First-principles data

Ag1 I4 Rb2 Tl1 (P2/m, no. 10) by HSE06 hybrid DFT -> computed smallest valence-to-conduction band gap at the same k-point 4.001 eV
Cd1 S1 Se1 Sn1 (P-6m2, no. 187), lattice fixed to that of CdPbSSe by r²SCAN+rVV10 -> computed smallest valence-to-conduction band gap at the same k-point 0.384 eV
Ca2CdZn3Se6 (P3m1) by HSE06 hybrid DFT -> computed smallest valence-to-conduction band gap at the same k-point 2.192 eV
Cd1 Li1 O2 Rb1 (C2/m, no. 12), under biaxial strain of +1% in the (001) plane by r²SCANh -> computed smallest valence-to-conduction band gap at the same k-point 2.473 eV
Al1 C3 N1 Si3 (Pm, no. 6), lattice fixed to that of GaSi3C3N by HSE06 hybrid DFT -> computed smallest valence-to-conduction band gap at the same k-point 4.310 eV
Cd3 Mg2 S5 (R3m, no. 160), under biaxial strain of +1.5% in the (0001) plane by SCAN -> computed smallest valence-to-conduction band gap at the same k-point 2.068 eV
Be1 Mg3 Te4 (P-43m, no. 215) by HSE06 hybrid DFT -> computed smallest valence-to-conduction band gap at the same k-point 3.259 eV
As1 Ga1 In1 P1 (Pmm2, no. 25) by DD-RSH-CAM -> computed smallest valence-to-conduction band gap at the same k-point 1.057 eV
Cu2 O3 S1 Sc2 (Cm, no. 8) by GW (G₀W₀@HSE06) -> computed smallest valence-to-conduction band gap at the same k-point 3.110 eV
LT-TiPtGe, under uniaxial strain of +1.5% in the [110] direction by B1WC -> computed smallest valence-to-conduction band gap at the same k-point 2.645 eV
chalcopyrite zinc tin nitride (I-42d, no. 122), under uniaxial strain of -1% in the [001] direction by r2SCAN meta-GGA -> computed smallest valence-to-conduction band gap at the same k-point 0.393 eV
Co1 H6 Lu1 (R-3m, no. 166), under biaxial strain of +1.5% in the (0001) plane by HSE06 hybrid DFT -> computed smallest valence-to-conduction band gap at the same k-point 3.405 eV
Al2 Cu2 S1 Se3 (C2, no. 5) by r2SCAN meta-GGA -> computed smallest valence-to-conduction band gap at the same k-point 1.674 eV
Au1 Lu1 S3 Sr1 (Cmcm, no. 63) by HSE06 hybrid DFT -> computed smallest valence-to-conduction band gap at the same k-point 2.615 eV
alumina (Pnnm, no. 58) by r2SCAN meta-GGA -> computed smallest valence-to-conduction band gap at the same k-point 4.112 eV; vs measured: Al2O3 (corundum (alpha), R-3c): optical gap 8.8 eV (300 K, optical spectroscopy)
F1 H2 Rb1 Sr1 (P4/mmm, no. 123), lattice fixed to that of RbCaH2F by DFT (PBEsol) -> computed smallest valence-to-conduction band gap at the same k-point 2.071 eV
Sc2BaSnO6 (R3) by LAK -> computed smallest valence-to-conduction band gap at the same k-point 3.926 eV
Ca3 Nb2 O9 Sr1 (P-3m1, no. 164) by DD-RSH-CAM -> computed smallest valence-to-conduction band gap at the same k-point 6.024 eV
bismuth dioxide (C2/c, no. 15) by SCAN0 -> computed smallest valence-to-conduction band gap at the same k-point 3.339 eV; vs measured: band gap 2.0 eV (powder)
S2 Se4 Sn2 Ti1 (P-3m1, no. 164), under biaxial strain of +1.5% in the (0001) plane by CAM-B3LYP -> computed smallest valence-to-conduction band gap at the same k-point 3.442 eV
Ge1 Hf2 N4 (I-42d, no. 122), under uniaxial strain of -2.4% in the [001] direction by HSE06 hybrid DFT -> computed smallest valence-to-conduction band gap at the same k-point 2.653 eV, strain energy 6.489 meV/atom, uniaxial tensile stress (negative in compression) -6.975 GPa
Al2 N7 Sc5 (R-3m, no. 166), under biaxial strain of +1% in the (0001) plane by HSE06 hybrid DFT -> computed smallest valence-to-conduction band gap at the same k-point 2.526 eV
bcc SeF6 (Im-3m) by DFT-LDA -> computed smallest valence-to-conduction band gap at the same k-point 4.367 eV
NaAgF6 (R-3) by M05-2X -> computed smallest valence-to-conduction band gap at the same k-point 7.290 eV